AlSO2Cl3 (P-1): theory against experiment

Volume. Calculations give 21.8 Å³/atom with r2SCAN+rVV10 and 22.33 Å³/atom with r2SCAN+D4. Measurements give 22.58 Å³/atom (168 K, diffraction).